DFT results

At the DFT (r2SCAN) level, TiMo in #221 shows an electronic density of states near the Fermi level (within about 0.2 eV) of 1.728 states/eV per atom and a mean Fermi velocity ⟨vF⟩ of 4.232 10⁵ m/s.

According to DFT-PBEsol, YAgO2 in #194 has a unit cell dimension a of 3.488 Å, a unit-cell parameter c of 12.25 Å, a theoretical density of 5.887 g/cm3 and a nearest-neighbor distance averaged over all atoms of 2.090 Å.

At the DFT (LDA) level, YB6 in #221 shows a volume per atom of 9.4 A^3/atom.

According to PET-OMAD-S (machine-learned potential), L12 PtAu3 has a transverse elastic wave velocity in the polycrystal of 1.179 km s⁻¹ and a Debye temperature from elastic constants of 157.2 K.

According to DFT (r2SCAN), auricupride (AuCu3) (remark: doubtful: it includes the strain energy of another functional's geometry) has an E_form of -0.04 eV atom⁻¹. When it is measured, the formation enthalpy is -29 kJ/mol (320 K).

According to DFT-PBE, 3C-SiC (-1% uniaxial strain along [110]) has an electron band mass of 0.29 mₑ. As measured, unstrained SiC (zincblende, F-43m) has an electron mass of 0.31 m_e.

At the DFT-PBEsol level, LiNbO3-type LiTaO3 shows a B0 of 132 GPa. Experimentally, LiTaO3 (R3c) has a bulk modulus of 126.36 GPa (trigonal, 298 K, adiabatic, Hill average of single-crystal elastic constants).

At the MACE-MPA-0+D3(BJ) (machine-learned potential) level, ScGaAl2N4 in #99 shows an E_form of -1.17 eV atom⁻¹.